Task: estimate the PET-OMAD-S (machine-learned potential) result for tetragonal Y2ZnGa3Al4 (No. 115).
Answer: cell volume per atom 19 Å3/atom

Experimentally, CdS (F-43m) has a volume of 24.81 Å³/atom (diffraction).
Q: What does PET-MAD-S 1.6 (machine-learned potential) give for CdS (P3121)?
A: The cell volume per atom is 22 Å3/atom.

Task: estimate the N12 result for Heusler Co2MnGa.
Answer: cell volume per atom 11 Å3/atom

Q: What does r²SCAN give for rhombohedral Li4ZnAs2 (No. 166)?
A: The cell volume per atom is 20 Å3/atom.

Q: What does r²SCAN give for Hf2TiMnAl3 (P6mm) (remark: doubtful)?
A: The cell volume per atom is 17 Å3/atom.

Q: What does PET-MAD-S 1.6 (machine-learned potential) give for rhombohedral LiNa2BiBr6 (No. 146)?
A: The cell volume per atom is 31 Å3/atom.

Task: estimate the mBEEF result for tetragonal CoPdPt2Ni4Ge2Si2 (No. 107).
Answer: cell volume per atom 12 Å3/atom

Task: estimate the BEEF-vdW result for hexagonal Ti4SiC2S (No. 187).
Answer: cell volume per atom 13 Å3/atom

Task: estimate the LDA result for L21 MnCo2Al.
Answer: cell volume per atom 11 Å3/atom

Q: What does r²SCAN+D3(BJ) give for monoclinic HfReSn2S8 (No. 12)?
A: The cell volume per atom is 22 Å3/atom.

Measurements on unstrained BaRuO3 (R-3m) find a volume of 13.78 Å³/atom (diffraction).
Task: estimate the HSE12s+SOC result for 9R-BaRuO3 (uniaxially strained by +0.8% along [0001]).
Answer: cell volume per atom 14 Å3/atom

Q: What does PET-MAD-S 1.6 (machine-learned potential) give for hexagonal NaAgSe (No. 194)?
A: The cell volume per atom is 22 Å3/atom.

Task: estimate the PET-OMAD-S (machine-learned potential) result for monoclinic Mg2HfTiN4 (No. 10) (uniaxially strained by +0.5% along [001]).
Answer: cell volume per atom 10 Å3/atom

In the lab, unstrained SiO2 (C2221) shows a volume of 15.08 Å³/atom (diffraction).
Q: What does PBEsol give for orthorhombic SiO2 (No. 20) (uniaxially strained by +1.5% along [001])?
A: The cell volume per atom is 16 Å3/atom.

Q: What does GFN1-xTB (tight binding) give for rhombohedral Ga2Al3As4Sb (No. 160)?
A: The cell volume per atom is 23 Å3/atom.

Q: What does PET-OMAD-S (machine-learned potential) give for orthorhombic Ag8CuNi (No. 65) (-1.5% isotropic strain within the (001) plane)?
A: The cell volume per atom is 15 Å3/atom.